{"compound": "inverse Heusler Fe₂CoGa", "method": "r²SCAN", "formation energy [eV/atom]": -0.13}
{"compound": "Mg₂Zn₅STe₆", "space_group": "R3m", "method": "r²SCAN", "volume [Å³/atom]": 28.6}
{"compound": "WCr₂", "space_group": "Fd3̄m", "method": "GGA-PBEsol", "formation energy [eV/atom]": 0.06}
{"compound": "Nb₂WMo₄", "space_group": "R3m", "method": "MS2", "calculated band gap [eV]": 0.00}
{"compound": "Hf₃VCN₃", "space_group": "I4mm", "method": "PET-OMat-S (machine-learned potential)", "remark": "not the ground state", "shear modulus (Hill average) [GPa]": 150.7, "Young's modulus (Hill average) [GPa]": 374.0, "elastic constant C11 [GPa]": 514.1, "elastic constant C12 [GPa]": 114.0, "elastic constant C13 [GPa]": 119.4, "elastic constant C33 [GPa]": 434.8}
{"compound": "ilmenite-type zinc metatitanate", "space_group": "R3̄", "system": "under biaxial strain of +2.4% in the (0001) plane", "measured": "unstrained ZnTiO3 (R-3): static permittivity 19 (ceramic, at 10 GHz)", "method": "SG4", "static dielectric constant": 30.2}
{"compound": "Rb2PoCl6", "space_group": "I4/m", "method": "SG4", "elastic constant C11 [GPa]": 11.19, "elastic constant C12 [GPa]": 3.08, "elastic constant C13 [GPa]": 3.86, "elastic constant C33 [GPa]": 11.72, "elastic constant C44 [GPa]": -0.12}
{"compound": "Al₃As₂Sb", "space_group": "P3m1", "system": "under biaxial strain of -1% in the (0001) plane", "method": "RS-DDH", "calculated smallest direct gap [eV]": 1.315}
{"compound": "Sn2PbSi", "space_group": "P3m1", "system": "at 3 GPa", "method": "LDA", "density of states within about 0.2 eV of the Fermi level [states/eV per atom]": 0.139}
{"compound": "theta-aluminum(III) oxide", "measured": "density 3.56 g/cm³ (θ, monoclinic), a = 11.795, b = 2.91, c = 5.621 Å (powder, diffraction structure refinement, on the paper's own axes)", "method": "r²SCAN", "density [g/cm³]": 3.621, "mean distance to the nearest neighbour [Å]": 1.785, "lattice constant a [Å]": 11.80, "lattice constant b [Å]": 2.909, "lattice constant c [Å]": 5.619, "β of the conventional cell [°]": 104.1}
{"compound": "K2CdSiTe4", "space_group": "I-42m", "system": "+3.6% shear strain between [110] and [001]", "method": "r²SCAN", "remark": "without LO-TO splitting", "highest zone-center phonon frequency [cm-1]": 343}
{"compound": "tetragonal tungstia", "space_group": "P4/ncc", "system": "under biaxial strain of +1% in the (001) plane", "measured": "unstrained WO3 (phase not stated): band gap 2.7 eV (indirect, approximate)", "method": "LDA", "calculated band gap [eV]": 0.85}
{"compound": "GeSeH2", "space_group": "Cm", "system": "on the lattice of GeSH2", "method": "rVV10", "calculated band gap [eV]": 1.64}
{"compound": "yttrium monoaluminate", "space_group": "P3m1", "system": "under biaxial strain of -2% in the (0001) plane", "measured": "unstrained YAlO3 (P63/mmc): volume 12.34 Å³/atom (diffraction)", "method": "r²SCAN", "volume [Å³/atom]": 12.0}
{"compound": "Au₄Se₄IBr₃", "space_group": "P1", "method": "PET-MAD-S 1.6 (machine-learned potential)", "formation energy [eV/atom]": -0.22}
{"compound": "LaYTl₂Te₃S", "space_group": "Pm", "method": "r²SCAN", "static dielectric constant": 20.2}